Computed values

DFT (r2SCAN) gives Ti5Al2C3 MAX phase (+2% uniaxial strain along [11-20]) a V/N of 13.3 Å³/atom.
DFT (r2SCAN) gives Sr2CuO2Cl2 (space group I4/mmm) (+2% uniaxial strain along [110]) a V/N of 17.9 Å³/atom. As measured, unstrained Sr2CuO2Cl2 (I4/mmm) has a volume of 17.63 Å³/atom (diffraction).
DFT (r2SCAN) predicts that Pb4Ge7C5 (space group Pm) (at 5 GPa) has a V/N of 18.2 Å³/atom.
DFT (PBEsol) gives In3Ga4BSb8 (space group P3m1) (-2.4% uniaxial strain along [11-20]) a V/N of 28.9 Å³/atom.